First-principles data

At the r²SCAN with HSE06 band edges level, Sb on Te's site in Ba2P2TeO9 in P-1 shows a unpaired electrons (charge +1) of 0.00, a unpaired electrons (charge 0) of 1 and a unpaired electrons (charge -1) of 0.00.
At the r²SCAN+rVV10 level, ZrSnS3 in Pnma shows a volume of 24 Å³/atom. Experiment gives it a volume of 23.63 Å³/atom (295 K, diffraction).
At the r²SCAN with HSE06 band edges level, an oxygen vacancy (V(O)) in Na₂Ba₂UO₂S₄ in P-1 (remark: further charges may be stable) shows a zero phonon line (hole capture at charge 0) of 1.48 eV, a relaxation energy (hole capture at charge 0) of 0.50 eV, a mean phonon energy (hole capture at charge 0) of 43 meV, a lower bound on the Huang Rhys factor (hole capture at charge 0) of 11.7, a classical barrier to nonradiative capture (hole capture at charge 0) of 0.47 eV and an emission peak if radiative (hole capture at charge 0) of 0.98 eV.
According to r²SCAN with HSE06 band edges, lithium at the mercury position (Li(Hg)) in Ag₂HgSiS₄ in I-42m (at the defect's most favorable μ limit) has a formation energy with Fermi level at valence band top (charge +1) of 1.15 eV, a formation energy with Fermi level at valence band top (charge 0) of 0.81 eV and a formation energy with Fermi level at valence band top (charge -1) of 0.90 eV.